formula; space group; case; functional; result; expt.
TiNbCo6; P4/mmm; -0.75% biaxial strain in the (001) plane; r2SCAN; volume 11.3 Å3/atom; -
CdAl₄O₇; C2/c; +2.4% uniaxial strain along [100]; r2SCAN; theoretical direct band gap 3.775 eV; -
InGa₅P₆; Cm; +2.4% shear strain between [100] and [001]; PBE; "strain energy 1.487 meV atom⁻¹; shear stress component 0.916 GPa"; -
SnGe₅; C2/m; -0.5% biaxial strain in the (001) plane; LDA; "strain energy 0.506 meV atom⁻¹; mean in-plane stress σ_∥ (positive = tensile) -0.696 GPa"; -
Ca₃Hf₃Si₂C₂; P-4m2; -; r2SCAN; enthalpy of formation -0.27 eV atom⁻¹; -
Ta₂WMo₃; Amm2; -; r2SCAN; volume 16.4 Å3/atom; -
B20 RuGe; -; -; r2SCAN; theoretical electronic band gap 0.20 eV; band gap 0.15 eV (B20 cubic, ceramic, electrical resistivity)
ZrTiSn₂S₈; -; nanosheet, +0.75% biaxial strain in its plane; r2SCAN; ionization energy 6.94 eV; -